Experiment gives In6S7 (P21/m) a volume of 22.86 Å³/atom (diffraction). Calculations on In6S7 (space group P21/m) with HSE06+D3 yield a volume of 22.1 Å³/atom.
When Ni3TeO6 (R3) is measured, a = 5.103, c = 13.755 Å (diffraction). With HSEsol, we obtain for nickel orthotellurate (space group R3, No. 146) a lattice constant a of 5.054 Å and a lattice constant c of 13.649 Å.
In the lab, SrCl2 (Fm-3m) shows a refractive index of 1.6. With r²SCAN+rVV10 with independent particles and G0W0's gap, at long wavelengths, we obtain for fluorite-type SrCl2 (space group Fm-3m) (on the r2SCAN+rVV10 structure) a refractive index of 1.62 and a birefringence of 0.000.
Experiment gives RuAs2 (Pnnm) an optical gap of 0.8 eV (powder, 295 K, approximate, diffuse reflectance). With AM05, we obtain for marcasite-type ruthenium diarsenide a calculated band gap of 0.44 eV.
With B3LYP, we obtain for 1:2 ordered perovskite barium magnesium tantalate (single point on the r2SCAN geometry) a calculated least direct gap of 5.42 eV.
As measured, Li3N (P6/mmm) has a volume of 11.36 Å³/atom (diffraction). Calculations on α-lithium nitride with LAK yield a volume of 10.9 Å³/atom.
Calculations on rhenium tetraboride (space group P63/mmc, No. 194) with rVV10 yield a bulk modulus of 303 GPa.
As measured, CuGaS2 (I-42d) has a volume of 18.72 Å³/atom (diffraction). With OFR2, we obtain for chalcopyrite copper gallium sulfide (space group I-42d, No. 122) a volume of 18.4 Å³/atom.
Experiment gives AgSbO3 (Fd-3m) a band gap of 2.3 eV (powder, spectroscopic ellipsometry). Calculations on defect pyrochlore silver antimonate (single point on the r2SCAN geometry) with r²SCANh yield a calculated band gap of 1.84 eV.
With optB88-vdW, we obtain for manganese(III) oxide (space group Pbca, No. 61) (remark: in its own antiferromagnetic order) a net moment of 0.00 μB/atom.
In the lab, Cu2CeSi2 (I4/mmm) shows a bulk modulus of 112 GPa (powder, synchrotron X-ray equation of state in a diamond-anvil cell). Calculations on Cu2CeSi2 (space group I4/mmm, No. 139) with PBEsol, Reuss's bound at 300 K, on the crystal relaxed again in that yield a bulk modulus of 121 GPa.
As measured, Co3S4 (Fd-3m) has a formation enthalpy of -347.5 kJ/mol (linnaeite, 298 K). With vdW-DF3-opt2, we obtain for tricobalt tetrasulfide (space group Fd-3m, No. 227) an energy of formation of -0.56 eV/atom.